First-principles data

According to PW91, ordered CdS0.5Se0.5 (No. 123) has a G_Hill of 33.73 GPa, a Hill-averaged Young's modulus of 86.82 GPa, an elastic stiffness c11 of 110.1 GPa, an elastic stiffness c12 of 53.33 GPa, an elastic stiffness c13 of 40.12 GPa and an elastic stiffness c33 of 123.9 GPa.
According to PBE+D3(BJ), CdSe (Fm-3m) (started as rocksalt) has a G_Hill of 31.04 GPa, a Hill-averaged Young's modulus of 81.02 GPa and a relative energy vs. the wurtzite polymorph of 53.63 meV atom⁻¹. Measurements on CdSe (P63mc) find a shear modulus of 15.3 GPa and a Young's modulus of 42 GPa.
According to PET-OMat-S (machine-learned potential), Ru2CoPtSi8 (P2/m) has a G_Hill of 37.59 GPa, a Hill-averaged Young's modulus of 104.5 GPa, a Hill-averaged Poisson ratio of 0.390, an aggregate compressional wave velocity VP of 5.748 km/s, a polycrystalline shear wave velocity of 2.444 km/s and a Debye temperature from elastic constants of 333.7 K.
According to r2SCAN+rVV10, TlI (Cmcm) has a G_Hill of 8.21 GPa, a Hill-averaged Young's modulus of 21.46 GPa and a Hill-averaged Poisson ratio of 0.307.
At the PBEsol level, ordered RuGe0.25Si0.75 (No. 146) shows a G_Hill of 104.4 GPa, a Hill-averaged Young's modulus of 270.5 GPa, an elastic stiffness c11 of 378.1 GPa, an elastic stiffness c12 of 153.5 GPa and an elastic stiffness c13 of 131.5 GPa.
According to PET-MAD-S 1.6 (machine-learned potential), ordered Ga0.25Al0.75Sb (No. 115) has a G_Hill of 26.66 GPa, a Hill-averaged Young's modulus of 68.04 GPa, an elastic stiffness c11 of 92.18 GPa, an elastic stiffness c12 of 20.96 GPa, an elastic stiffness c13 of 38.68 GPa and an elastic stiffness c33 of 74.12 GPa.
At the AM05 level, NaCl-type TlBr shows a G_Hill of 8.31 GPa, a Hill-averaged Young's modulus of 22.17 GPa, an elastic stiffness c11 of 49.76 GPa, an elastic stiffness c12 of 8.43 GPa and an elastic stiffness c44 of 4.03 GPa. As measured, TlBr (CsCl type, Pm-3m) has a shear modulus of 8.96 GPa (single crystal, 298 K, Hill average of single-crystal constants, ultrasonic pulse). As measured, TlBr (Pm-3m) has a Young's modulus of 24 GPa.
At the PET-MAD-S 1.6+D3(BJ) (machine-learned potential) level, BaZnPF (P4/nmm) shows a G_Hill of 35.25 GPa, a Hill-averaged Young's modulus of 88.28 GPa, an elastic stiffness c11 of 117.3 GPa, an elastic stiffness c12 of 26.92 GPa, an elastic stiffness c13 of 41.09 GPa and an elastic stiffness c33 of 84.04 GPa.
At the PBE level, ordered Cs1.5K0.5AgAs (No. 6) shows a G_Hill of 5.78 GPa, a Hill-averaged Young's modulus of 15.41 GPa, a Hill-averaged Poisson ratio of 0.333, an aggregate compressional wave velocity VP of 2.258 km/s and a polycrystalline shear wave velocity of 1.130 km/s.
At the optB88-vdW level, ordered LaCl1.5I1.5 (No. 38) shows a G_Hill of 13.97 GPa and a Hill-averaged Young's modulus of 35.66 GPa.
According to PBE, Al1 Bi1 Ga1 Sb1 (No. 25) has a G_Hill of 23.98 GPa, a Hill-averaged Young's modulus of 60.36 GPa, a Hill-averaged Poisson ratio of 0.259, an aggregate compressional wave velocity VP of 3.630 km/s, a polycrystalline shear wave velocity of 2.071 km/s and a Debye temperature from elastic constants of 216.4 K.
At the PBE level, Hg2 S1 Te2 Zn1 (No. 156) shows a G_Hill of 7.35 GPa, a Hill-averaged Young's modulus of 20.74 GPa, an elastic stiffness c11 of 45.98 GPa, an elastic stiffness c12 of 37.84 GPa, an elastic stiffness c13 of 27.66 GPa and an elastic stiffness c33 of 76.35 GPa.
According to GFN1-xTB (tight binding), fcc Ir (Fm-3m) has a G_Hill of 112.3 GPa, a Hill-averaged Young's modulus of 286.8 GPa, an elastic stiffness c11 of 356.7 GPa, an elastic stiffness c12 of 143.1 GPa and an elastic stiffness c44 of 116.1 GPa. Experiment gives it a shear modulus of 221 GPa (fcc), a Young's modulus of 538 GPa (fcc, 298 K), a C11 of 580 GPa (single crystal, 300 K), a C12 of 249 GPa (fcc) and a C44 of 270 GPa (0 K).
At the SevenNet-l3i5+D3(BJ) (machine-learned potential) level, Al1 N2 Y1 (No. 156) shows a G_Hill of 40.56 GPa, a Hill-averaged Young's modulus of 110.8 GPa, an elastic stiffness c11 of 203.1 GPa, an elastic stiffness c12 of 88.39 GPa, an elastic stiffness c13 of 106.7 GPa and an elastic stiffness c33 of 244.7 GPa.
According to optB88-vdW, ordered Si0.5Sn0.5 (No. 166) has a G_Hill of 36.33 GPa, a Hill-averaged Young's modulus of 88.11 GPa, an elastic stiffness c11 of 106.1 GPa, an elastic stiffness c12 of 27.44 GPa and an elastic stiffness c13 of 20.29 GPa.
At the PET-MAD-S 1.6 (machine-learned potential) level, W2MoPd3Si3 (I4mm) (remark: doubtful: it relaxed to a cell whose proportions differ from the given one's by over 8%) shows a G_Hill of 72.58 GPa, a Hill-averaged Young's modulus of 195.7 GPa, an elastic stiffness c11 of 261.6 GPa, an elastic stiffness c12 of 199.6 GPa, an elastic stiffness c13 of 187.2 GPa and an elastic stiffness c33 of 258.8 GPa.
According to PBE, GaP (R-3m) has a G_Hill of 49.99 GPa, a Hill-averaged Young's modulus of 120.9 GPa and a ΔE relative to Pa-3 of -41.78 meV atom⁻¹. Experiment gives GaP (F-43m) a shear modulus of 56.5 GPa. Experiment gives GaP (zincblende, F-43m) a Young's modulus of 142.9 GPa (isotropic polycrystal average).
According to MACE-MPA-0 (machine-learned potential), La1 Nb2 O8 Y1 (No. 5) has a G_Hill of 47.61 GPa and a Hill-averaged Young's modulus of 126.2 GPa.
According to PET-OMat-S (machine-learned potential), Ba1 Fe2 O6 Zr1 (No. 123) has a G_Hill of 54.50 GPa, a Hill-averaged Young's modulus of 145.5 GPa, an elastic stiffness c11 of 244.4 GPa, an elastic stiffness c12 of 123.6 GPa, an elastic stiffness c13 of 82.13 GPa and an elastic stiffness c33 of 259.6 GPa.
According to PET-OMAD-S (machine-learned potential), Cu1 H6 Pb2 (No. 139) (remark: doubtful: it relaxed to a cell whose proportions differ from the given one's by over 8%) has a G_Hill of 27.61 GPa, a Hill-averaged Young's modulus of 72.50 GPa, an elastic stiffness c11 of 110.6 GPa, an elastic stiffness c12 of 23.54 GPa, an elastic stiffness c13 of 56.22 GPa and an elastic stiffness c33 of 89.46 GPa.
According to MACE-MPA-0 (machine-learned potential), Mn (No. 229) (remark: not the ground state) has a G_Hill of 77.22 GPa, a Hill-averaged Young's modulus of 189.3 GPa, an elastic stiffness c11 of 161.3 GPa, an elastic stiffness c12 of 91.63 GPa and an elastic stiffness c44 of 130.5 GPa. Experiment gives Mn (I-43m) a shear modulus of 76.52 GPa (298 K). Experiment gives Mn (complex cubic, I-43m) a Young's modulus of 201 GPa.
According to GFN1-xTB (tight binding), ordered Sn0.375Ge0.625 (No. 215) has a G_Hill of 24.12 GPa, a Hill-averaged Young's modulus of 64.61 GPa, an elastic stiffness c11 of 92.15 GPa, an elastic stiffness c12 of 54.67 GPa, an elastic stiffness c44 of 28.55 GPa and a Hill-averaged Poisson ratio of 0.340.
At the PBE level, As1 Li3 (No. 225) shows a G_Hill of 32.36 GPa, a Hill-averaged Young's modulus of 76.10 GPa, an elastic stiffness c11 of 57.69 GPa, an elastic stiffness c12 of 29.82 GPa and an elastic stiffness c44 of 56.26 GPa.
According to PET-OMat-S (machine-learned potential), LiCo3Fe3Ge4 (R3m) has a G_Hill of 69.47 GPa, a Hill-averaged Young's modulus of 178.4 GPa, an elastic stiffness c11 of 252.3 GPa, an elastic stiffness c12 of 98.88 GPa, an elastic stiffness c13 of 68.05 GPa and an elastic stiffness c33 of 265.9 GPa.